Task: estimate the AM05 result for a v_Ru⁰ center in B2 ruthenium aluminide (simulation box of 32 atoms).
Answer: DOS within ~0.4 eV of E_F 0.716 states/eV per atom

Q: What does RPBE+D3 give for In2BAs3 (P3m1) (at a (0001) biaxial strain of +3%, indices referred to the ordered structure's axes)?
A: The DOS within ~0.4 eV of E_F is 0.084 states/eV per atom.

Q: What does PBEsol give for a Co2Ni2Cu(001) slab (Immm) (12.4 Å thick film)?
A: The magnetic moment per atom is 0.91 Bohr magnetons per atom.

When SnO2 (P42/mnm) is measured, the band gap is 3.7 eV (n-type).
Q: What does HSE06@PBE give for a tin dioxide(110) slab (I-42d) (6.2 Å thick film)?
A: The calculated band gap E_g is 3.16 eV.

Q: What does PBEsol give for Pd substituting for Ag (12-fold site) in Ag3Au2InSn2 (Pm) (8.33% Pd) (remark: doubtful)?
A: The DOS within ~0.4 eV of E_F is 0.322 states/eV per atom.

Q: What does Stillinger-Weber (force field) give for CdZn2Se3 (Imm2)?
A: The atomic volume is 24.3 Å³/atom.

Task: estimate the r²SCAN+rVV10 result for a SnSi5(010) slab (Imm2) (hydrogen-terminated film, 11.9 Å thick) (remark: doubtful: it includes the strain energy of another functional's geometry).
Answer: γ (relative to bulk and molecular H2) 0.260 J/m²

Q: What does HSE06@PBE give for BaAg2S2 (P-3m1)?
A: The calculated band gap E_g is 1.89 eV.

Task: estimate the r2SCAN result for the (100) surface of Mg2Ge3O8 (C2/m) (14.6 Å film).
Answer: valence band maximum below the vacuum level 5.62 eV

Task: estimate the vdW-DF-C09 result for a nanosheet of Hf2TiSe3Te3 (Cm) (thickness 1 layer).
Answer: vacuum work function 4.98 eV

Q: What does PBEsol give for a S_N center (next to 4 Hf and 2 W) in HfWN2 (Pmm2) (substituted fraction x = 1/16)?
A: The DOS within ~0.4 eV of E_F is 0.126 states/eV per atom.

Task: estimate the PBEsol result for the (11-20) surface of PtSeTe (P3m1) (9.8 Å film).
Answer: vacuum work function 4.75 eV

Q: What does HSEsol give for a v_Al⁰ center in HAlO2 (Cmc2_1) (simulation box of 32 atoms)?
A: The calculated largest eigenvalue gap in the neighborhood of the Fermi level is 5.469 eV, the calculated E_gap (HOMO-LUMO) is 0.000 eV, the total magnetic moment per cell is 3 Bohr magnetons and the maximum site-projected spin moment is 0.551 Bohr magnetons.

Q: What does PET-OMAD-S (machine-learned potential) give for the (110) surface of zinc-blende GaBi (F-43m) (6.7 Å film)?
A: The surface energy is 0.36 J/m².

Task: estimate the PET-OMAD-S (machine-learned potential) result for Hf4AgZnGa6 (C2/m).
Answer: bulk modulus B_0 120 GPa

Task: estimate the PBEsol result for zinc-blende tin carbide (F-43m).
Answer: a-axis lattice constant 5.027 angstrom, mass density 6.833 g/cm3, mean nearest-neighbour distance 2.177 angstrom and mean C–neighbor distance (4 nearest neighbors) 2.177 angstrom

Q: What does MACE-MPA-0 (machine-learned potential) give for minrecordite (CaZnC2O6)?
A: The formation energy per atom is -2.02 eV atom⁻¹.

Q: What does PBEsol give for a SrZn2Sb2(10-11) slab (P-3m1) (10.4 Å thick film)?
A: The valence band maximum below the vacuum level is 4.18 eV.

Task: estimate the PBE result for a Ru2Pt(001) slab (Immm) (4.1 Å thick film).
Answer: surface energy 2.95 J/m²

Q: What does PBE give for In8PN3As4 (R3m)?
A: The DOS within ~0.4 eV of E_F is 0.168 states/eV per atom.

Task: estimate the r²SCAN+rVV10 result for a titanium monosilicide(100) slab (Cmmm) (5.4 Å thick film).
Answer: DOS within ~0.2 eV of E_F 0.755 states/eV per atom

Task: estimate the PBE+D3(BJ) result for nickel phosphorus trisulfide (C2/m) (remark: not the ground state).
Answer: average spacing between neighboring layers 6.165 angstrom

Task: estimate the r2SCAN result for a nanosheet of Hf2Zr2P4ICl3 (remark: doubtful).
Answer: electron affinity 4.43 eV

Task: estimate the r2SCAN result for Sn3SSeTe (P3m1).
Answer: formation energy per atom -0.35 eV atom⁻¹

Task: estimate the PBEsol result for the (100) surface of PtPdGe2 (Pmn21) (7.3 Å film).
Answer: vacuum work function 4.69 eV

Task: estimate the PBEsol result for a corundum-type indium sulfide(0001) slab (8.9 Å thick film) (remark: doubtful: it includes the strain energy of another functional's geometry).
Answer: surface energy 0.11 J/m²

In experiments on WSSe (P3m1), the optical gap is 1.84 eV (film, 1 layer, photoluminescence band centre).
Q: What does rev-vdW-DF2 give for a W_S⁰ center in WSSe (P-6m2) (simulation box of 24 atoms)?
A: The calculated largest eigenvalue gap in the neighborhood of the Fermi level is 0.230 eV and the calculated E_gap (HOMO-LUMO) is 0.000 eV.

Task: estimate the r2SCAN result for the (100) surface of Si3C2Ge (Imm2) (6.5 Å film).
Answer: valence band maximum below the vacuum level 5.28 eV

Task: estimate the HSE06@PBE result for a thin film exposing the (110) face of lithium tetrafluoroaluminate (slab thickness of about 9 Å).
Answer: valence band maximum below the vacuum level 11.49 eV

Q: What does r²SCAN+D3(BJ) give for a v_Mo⁰ center (site 3 of 4) in Mo4SSe7 (P3m1) (simulation box of 36 atoms)?
A: The average nearest-neighbor outward relaxation at the defect site is 0.000 angstrom and the maximum displacement of a host atom from its unrelaxed position is 0.025 angstrom.

Q: What does PBE give for Ge substituting for B (next to 6 B) in B6As (R-3m) (1 in 24)?
A: The a-axis lattice constant is 6.215 angstrom, the lattice parameter c is 12.25 angstrom, the mean dopant–neighbour distance over the 6 closest atoms is 2.121 angstrom and the relative change in mean atomic volume is 4.972 %.

Task: estimate the rev-vdW-DF2 result for a Cr_Mo center (site 1 of 3) in WMo3S5Se3 (Cm) (substituted fraction x = 1/6) (remark: doubtful: it includes the strain energy of another functional's geometry).
Answer: energy of substitution 0.79 eV